First-principles data

monoclinic Y5LaN6 in C2/m; HSE06; calculated smallest direct gap 1.296 eV
trigonal Ba2MgS3 in P-3m1; r2SCAN0+SOC; calculated smallest direct gap 4.318 eV
tetragonal lanthanum niobate in I41/a, under uniaxial strain of +1.5% in the [001] direction; evGW0@PBEsol; calculated smallest direct gap 6.637 eV [experimental value: unstrained LaNbO4 (monoclinic fergusonite, C2/c): band gap 4.35 eV (powder, UV-vis diffuse reflectance)]
tetragonal AuSbO4 in I-4; optB88-vdW; calculated smallest direct gap 2.127 eV
monoclinic ordered Sc0.5In0.25Al0.25N in P2/m; PBE0-1/3; calculated smallest direct gap 4.052 eV
trigonal Cs2RbI3 in P-3m1, same cell size and shape as Cs2RbBr3; HSE06; calculated smallest direct gap 5.256 eV
cubic ordered Ga0.25Al0.75N in P-43m, +1.5% biaxial strain parallel to (111); PBEsol+D3; calculated smallest direct gap 3.190 eV [experimental value: Ga0.25Al0.75N (alloy, wurtzite, P63mc): band gap 5.25 eV (film, 300 K, deep-UV photoluminescence)]
BeZnS2 in R3m, +1.6% biaxial strain in the (0001) plane; PBEsol+D3; calculated smallest direct gap 3.066 eV
Au3NbSeTe3 in R3m; TPSSh; calculated smallest direct gap 1.821 eV
tetragonal ordered Sc0.5Al0.5N in P-4m2, at 1.5 GPa; GW (G0W0 from PBE); calculated smallest direct gap 4.192 eV
cubic Rb2SnH6 in Fm-3m; r2SCAN; calculated smallest direct gap 2.246 eV
MgLu2HfO6 in R-3, on the lattice of MgLa2HfO6; HISS; calculated smallest direct gap 6.175 eV